Computed values

In experiments on LaCl3 (P63/m), the optical gap is 6.53 eV (10 K, luminescence excitation spectrum).
Task: estimate the PW91 result for hexagonal LaCl3 (P63/m).
Answer: calculated lowest direct band-gap energy E_dir 3.848 eV

Task: estimate the DFT (LDA) result for MgHgSe2 (Pm) (+1% biaxial strain in the (001) plane).
Answer: calculated lowest direct band-gap energy E_dir 0.487 eV

Q: What does DFT (LDA) give for Sc3AlN4 (Pmmm) (remark: doubtful: the gap is so narrow that the bands may be crossed or inverted)?
A: The calculated lowest direct band-gap energy E_dir is 0.099 eV.

Task: estimate the GLLB-SC result for CuInP2Se6 (P-31c) ((0001) biaxial strain, ε = +1.5%).
Answer: calculated lowest direct band-gap energy E_dir 0.953 eV

Q: What does PBE0@PBE give for CaMg2As2 (P-3m1)?
A: The calculated lowest direct band-gap energy E_dir is 2.879 eV.

Measurements on SiC (cubic, F-43m) at ambient pressure find a smallest direct gap of 6.0 eV (300 K).
Q: What does DFT-PBE give for 4H-SiC (P63mc) (at 2.5 GPa)?
A: The calculated lowest direct band-gap energy E_dir is 3.358 eV.

Experimentally, GaAlO3 (alloy, R-3c) has a band gap of 6.45 eV (film, XPS energy-loss onset).
Q: What does PBE+D3 give for GaAlO3 (R3)?
A: The calculated lowest direct band-gap energy E_dir is 4.024 eV.

Q: What does DFT-PBE give for Pb3ZrTi2O9 (P4mm) (+1.2% biaxial strain in the (100) plane)?
A: The calculated lowest direct band-gap energy E_dir is 2.855 eV.

Task: estimate the DFT-HSE06 result for ZrSnS3Se (P3m1) ((0001) biaxial strain, ε = -3.6%) (remark: doubtful: the step to a band edge, which was taken from another method's bands, may not hold here).
Answer: calculated lowest direct band-gap energy E_dir 1.799 eV

When SiO2 (P42/mnm) at ambient pressure is measured, the optical gap is 8.75 eV (single crystal, 290 K, optical absorption threshold).
Q: What does DFT (LDA) give for alpha-cristobalite SiO2 (P43212) (at a pressure of 10 GPa)?
A: The calculated lowest direct band-gap energy E_dir is 5.626 eV.

As measured, ZrO2 (tetragonal, P42/nmc) has a smallest direct gap of 5.87 eV (film, nanostructure, 5 nm layers in Al2O3 nanolaminate, Al2O3 absorption subtracted, optical transmission and reflection).
Task: estimate the HSE06@PBE result for ZrO2 (P42/nmc) (+2.4% biaxial strain in the (001) plane).
Answer: calculated lowest direct band-gap energy E_dir 5.680 eV

Task: estimate the BLYP result for CdZnS2 (P3m1).
Answer: calculated lowest direct band-gap energy E_dir 1.278 eV

Task: estimate the DFT (LDA) result for GeSi4C5 (I-4m2) (uniaxial [110] strain of +2.4%, laterally clamped).
Answer: calculated lowest direct band-gap energy E_dir 1.525 eV

Q: What does PBE+D3(BJ) give for GaAlN2 (R3m) ((11-20) in-plane biaxial strain of +3%, no out-of-plane cell relaxation)?
A: The calculated lowest direct band-gap energy E_dir is 2.168 eV.

In experiments on LiTaO3 (R3c), the smallest direct gap is 4.9 eV (298 K).
Task: estimate the DFT (LDA) result for LiTaO3 (R-3c) (remark: doubtful).
Answer: calculated lowest direct band-gap energy E_dir 3.422 eV

Q: What does HSE06+D3(BJ) give for In2AlAs3 (P3m1)?
A: The calculated lowest direct band-gap energy E_dir is 0.764 eV.